## Sc2Ge2Te7 [C2/m]
GGA-PBEsol results
density of electronic states g(E) within roughly 0.4 eV on either side of the Fermi level: 0.446 states/eV per atom

## C2H6Zn [P21/c]
rVV10 results
volume: 9.6 Å3/atom
experiment: volume = 10.61 Å³/atom (150 K, diffraction)

## Mo4CrAlN2 [P-6m2]
RPA@r²SCAN results
remark: doubtful: it includes the strain energy of another functional's geometry
ΔH_f: -0.05 eV/atom

## Co2Ni3Al4 [Pmmm]
r²SCAN results
magnetic moment per atom: 0.51 μB per atom

## MoNb2WSe8 [Pmm2]
OFR2 results
density of electronic states g(E) within roughly 0.4 eV on either side of the Fermi level: 0.517 states/eV per atom

## Ba2CdF6 [I4/mmm]
SevenNet-0 (machine-learned potential) results
remark: without LO-TO splitting
highest optical phonon frequency at Γ: 402 1/cm

## NdBi2O4Cl [P4/mmm]
HSE results
remark: doubtful
theoretical band gap: 2.07 eV

## HfAgZn6 [P4/mmm]
WC results
density of electronic states g(E) within roughly 0.2 eV on either side of the Fermi level: 0.304 states/eV per atom

## Ag12Sn2BiAs [I4/mmm]
optB88-vdW results
density of electronic states g(E) within roughly 0.4 eV on either side of the Fermi level: 0.288 states/eV per atom

## BaAl2Sn2O8 [P-3]
HSE results
theoretical min. direct gap: 4.607 eV
directional harmonic mean hole mass ⟨1/m_h*⟩⁻¹: 7.275 m0

## LuCu4Al8 [I4/mmm]
GGA-PBEsol results
density: 5.596 g/cc
mean nearest-neighbor separation: 2.605 Å
unit cell dimension a: 8.702 Å
unit cell dimension c: 5.055 Å
average Lu-site bond length (20 nearest neighbors): 3.196 Å

## simple cubic elemental phosphorus, under an applied pressure of 5 GPa
SCAN+rVV10 results
density of electronic states g(E) within roughly 0.2 eV on either side of the Fermi level: 0.279 states/eV per atom
Fermi-surface average of v_F: 16.80 10⁵ m/s

## Ca2NbO4 [I4/mmm], on the lattice of Sr2NbO4
PBEsol+DMFT results
largest lasting magnetic moment of any d shell in the paramagnetic regime: 0.393 Bohr magnetons
maximum short-time (τ = 0) d-shell moment: 1.499 Bohr magnetons
quasiparticle mass renormalization: 1.437

## FeAgO4 [I-4], ε_biax = +1.6% in the (100) plane
HSE results
magnetic moment per atom: 0.17 μB per atom

## FeTi2S4 [F-43m], ε_biax = -1.5% in the (111) plane
GGA-PBEsol results
volume: 16.9 Å3/atom

## Zr3NbAl2C2 [P-3m1], P-3m1 chemical order, 0% hetero-pairs
MS0 results
remark: doubtful: it includes the strain energy of another functional's geometry
ΔH_f: -0.66 eV/atom

## Mn2Pd3Ni [C2/m], uniaxial [010] strain of -2.4%, laterally clamped
AM05 results
magnetic moment per atom: 1.52 μB per atom

## Cd6S4SeTe [Cm]
GGA-PBEsol results
volume: 26.7 Å3/atom

## NbRuGe [P-6m2]
r²SCAN results
density of electronic states g(E) within roughly 0.2 eV on either side of the Fermi level: 0.472 states/eV per atom
Fermi-surface average of v_F: 5.952 10⁵ m/s
VRH shear modulus G: 90.46 GPa
E_VRH: 239.0 GPa
elastic modulus C11: 400.4 GPa
elastic modulus C12: 224.2 GPa

## CuAl2PSe2 [I-4m2]
r²SCAN results
remark: doubtful
electron effective mass m*: 0.51 m0

## BaMn2Al2 [I4/mmm]
HSE results
ΔH_f: -0.04 eV/atom

## Ti2S3Se [P3m1]
vdW-DF2 results
ΔH_f: -1.24 eV/atom

## VPd2Au [R-3m]
SCAN results
density of electronic states g(E) within roughly 0.2 eV on either side of the Fermi level: 0.834 states/eV per atom
Fermi-surface average of v_F: 4.431 10⁵ m/s

## Li2MgSiS4 [I-4], -2% biaxial strain in the (001) plane
GGA-PBEsol results
remark: doubtful
directional harmonic mean hole mass ⟨1/m_h*⟩⁻¹: 1.836 m0

## Hf3Fe2Ni [I4/mmm], I4/mmm order with 56% unlike pairs
PET-OMat-S (machine-learned potential) results
configurational energy (P4/mmm ordering taken as zero): 4.327 meV per atom

## C30H32N2O2 [P-1], at 2 GPa
PET-MAD-S 1.6+D3(BJ) (machine-learned potential) results
remark: without LO-TO splitting
highest optical phonon frequency at Γ: 3198 1/cm

## CuAsN2 [C2]
PET-MAD-S 1.6 (machine-learned potential) results
ΔH_f: 0.50 eV/atom

## LuFeGa5 [P4/mmm]
GGA-PBEsol results
lowest zone-centre optic mode frequency (negative when imaginary): 92.56 1/cm

## ThTlLiSe3 [Cmcm]
r²SCAN results
theoretical band gap: 2.55 eV

## ordered ZnS0.5Se0.5 [P-4m2]
Stillinger-Weber (force field) results
relative total energy (Cm phase taken as zero): -0.480 meV per atom

## FeZn13 [C2/m], ε_biax = -1.2% in the (001) plane
r²SCAN results
volume: 13.7 Å3/atom
experiment: unstrained FeZn13 (C2/m): volume = 14.66 Å³/atom (293 K, diffraction)

## zinc germanium dinitride (ZnGeN2) [R-3m]
rSCAN results
theoretical band gap: 0.00 eV
experiment: ZnGeN2 (Pna21): band gap = 3.4 eV (direct)